DFT results

HSE06 gives Nb3W2Mo (P2/m) an average volume per atom of 16.6 Å³ per atom. BEEF-vdW gives trigonal ordered Ga0.5Al0.5N (P3m1, No. 156) ((10-10) plane strained biaxially by -2.4%) an average volume per atom of 10.9 Å³ per atom. PBEsol gives orthorhombic YLu3Ag2O4 (yttrium lutetium silver oxide) (Amm2, No. 38) an average volume per atom of 16.8 Å³ per atom. PET-OMat-S (machine-learned potential) predicts that 33R-silicon carbide (R3m, No. 160) has an average volume per atom of 10.5 Å³ per atom. When SiC (P3m1) is measured, the volume is 10.34 Å³/atom (diffraction). BLYP gives ScLaPt2Al2 (P-3m1) an average volume per atom of 21.4 Å³ per atom. PET-OMat-S (machine-learned potential) predicts that trigonal SnScIO6 (P312, No. 149) ((0001) plane strained biaxially by +2.4%) has an average volume per atom of 15.1 Å³ per atom. r²SCAN+SOC predicts that orthorhombic MgHfZnGa intermetallic (Pmmm, No. 47) ((010) plane strained biaxially by +1.5%) has an average volume per atom of 17.6 Å³ per atom. HSE12s gives Heusler GaNi2V an average volume per atom of 11.7 Å³ per atom. Measurements on GaNi2V (Fm-3m) find a volume of 12.23 Å³/atom (diffraction). LC-ωPBE gives trigonal HfSn2O6 (hafnium tin oxide) (P-31m, No. 162) (-1.2% [0001] uniaxial strain) an average volume per atom of 11.9 Å³ per atom. PET-OMAD-S (machine-learned potential) gives orthorhombic Pd2GeSb (Pmc21, No. 26) an average volume per atom of 17.8 Å³ per atom. HISS gives trigonal ordered W0.5Mo0.5Al5 (P312, No. 149) an average volume per atom of 15.0 Å³ per atom. PET-OMat-S (machine-learned potential) gives rhombohedral ordered Mg0.5Zn0.5Te (R3m, No. 160) an average volume per atom of 32.0 Å³ per atom. MACE-MPA-0 (machine-learned potential) predicts that tetragonal CaGa3Al intermetallic (I4mm, No. 107) (2 GPa) has an average volume per atom of 19.8 Å³ per atom. LDA predicts that tetragonal ordered Sn0.125Ge0.125Si0.75 (P-42m, No. 111) has an average volume per atom of 21.5 Å³ per atom. PBEsol predicts that orthorhombic RuRh3Al4 intermetallic (Pmmm, No. 47) has an average volume per atom of 13.1 Å³ per atom. r²SCAN+D3(BJ) predicts that hexagonal ordered Ge0.5Si0.5C (P-6m2, No. 187) (+0.5% [1-100] uniaxial strain) has an average volume per atom of 15.0 Å³ per atom. LDA predicts that trigonal GaCsPH (P3m1, No. 156) has an average volume per atom of 21.6 Å³ per atom. r2SCAN gives chalcopyrite magnesium silicon phosphide an average volume per atom of 20.9 Å³ per atom. In experiments on it, the volume is 20.65 Å³/atom (diffraction). TM predicts that rhombohedral CsK2Cu3As2 (cesium potassium copper arsenide) (R-3m, No. 166) has an average volume per atom of 24.6 Å³ per atom. r2SCAN gives orthorhombic AlInPAs (Pmm2, No. 25) (+1.5% [001] uniaxial strain) an average volume per atom of 24.3 Å³ per atom. PBEsol gives anti-CdI2-type dititanium oxide (P-3m1, No. 164) an average volume per atom of 11.9 Å³ per atom. LDA predicts that tetragonal ordered Cd0.25Hg0.75Se (I-42m, No. 121) has an average volume per atom of 28.0 Å³ per atom. PBEsol gives Hf3Si2 (P4/mbm) (-3% biaxial strain in the (110) plane) an average volume per atom of 16.9 Å³ per atom. LDA gives rhombohedral Al3InPSb3 (R3m, No. 160) an average volume per atom of 27.8 Å³ per atom. rev-vdW-DF2 gives orthorhombic TiWCoPt intermetallic (Pmmm, No. 47) an average volume per atom of 14.0 Å³ per atom. HSE06 gives rhombohedral Mg3BaC4N8 (R-3m, No. 166) an average volume per atom of 13.0 Å³ per atom. PBEsol gives BeZnSeTe (R3m) an average volume per atom of 22.2 Å³ per atom. r²SCAN+rVV10 gives ScMoN3 (Ama2) (+3% biaxial strain in the (100) plane) an average volume per atom of 13.4 Å³ per atom. optB88-vdW predicts that rhombohedral ordered PbSe0.5Te0.5 (R-3m, No. 166) ((0001) plane strained biaxially by +1.5%) has an average volume per atom of 34.3 Å³ per atom. r2SCAN gives tetragonal CsCuC2 (cesium copper carbide) (P4/mmm, No. 123) an average volume per atom of 28.2 Å³ per atom. LDA predicts that cubic CaLaPb6 intermetallic (Fm-3m, No. 225) has an average volume per atom of 27.9 Å³ per atom. PBEsol gives marcasite iridium pernitride an average volume per atom of 9.0 Å³ per atom.